DFT results

We ran GGA-PBEsol on TaW3Mo2N6 [#156] (-1.6% biaxial strain in the (0001) plane) and found that its calculated bandgap is 0.0 eV.
When HgCdSnSe2S2 [#5] (on the lattice of HgZnSnSe2S2) is calculated with HSE06@PBE, the calculated bandgap is 1.5 eV.
We ran GGA-PBEsol on PtPb4 [#125] and found that its calculated bandgap is 0.0 eV. Experimentally, it has a band gap of 0 eV (tetragonal, related to C16, a metal, no gap).
When ilmenite-type lithium niobate [#148] is calculated with GW (G₀W₀@PBEsol), the calculated bandgap is 5.8 eV. As measured, LiNbO3 (R3c) has a band gap of 4.09 eV (UV absorption edge).
When rhombohedral germanium telluride is calculated with HSE06+SOC, the calculated bandgap is 0.7 eV. When GeTe (R3m) is measured, the optical gap is 0.8 eV (crystalline, approximate absorption edge, probably Burstein-shifted above the true gap).
We ran GGA-PBEsol on HfTiO4 [P-4m2] and found that its calculated bandgap is 2.3 eV. When HfTiO4 (orthorhombic, Pbcn) is measured, the optical gap is 3.42 eV (film, as deposited, indirect allowed transition, XPS Hf:Ti 0.48:0.52, optical absorption).
When Pb2ZrTiO6 (PZT 50/50) [#99] is calculated with WC, the calculated bandgap is 2.3 eV.
When In3GaN4 [#6] (+1.5% biaxial strain in the (001) plane, other dimensions held) is calculated with r²SCAN (remark: doubtful: the gap is so narrow that the bands may be crossed or inverted), the calculated bandgap is 0.1 eV.
When BaSrO2 [#166] (+0.75% shear strain between [0001] and [11-20]) is calculated with HSE06@PBE, the calculated bandgap is 4.0 eV.
We ran PW91 on SnSi4C5 [#156] (+2.25% shear strain between [1-100] and [11-20]) and found that its calculated bandgap is 0.9 eV.
We ran GGA-PBE on ZrSi3O8 [#12] and found that its calculated bandgap is 3.0 eV.
We ran HSE06+SOC on trigonal tellurium [#152] (+0.8% biaxial strain in the (0001) plane) (remark: doubtful: the step to a band edge, which was taken from another method's bands, may not hold here) and found that its calculated bandgap is 0.2 eV. Experimentally, unstrained Te (P3121) has a band gap of 0.33 eV.
When ZnZrH6 [#166] is calculated with GGA-PBEsol, the calculated bandgap is 0.0 eV.
We ran revPBE on CaCd2As2 [P-3m1] and found that its calculated bandgap is 0.2 eV.
When InScO3 [P63/mmc] (on the lattice of InGaO3) is calculated with HSE, the calculated bandgap is 4.6 eV.
When Ba4Hf2ZrTiO12 [I4mm] (-1.5% uniaxial strain along [100]) is calculated with revPBE, the calculated bandgap is 2.7 eV.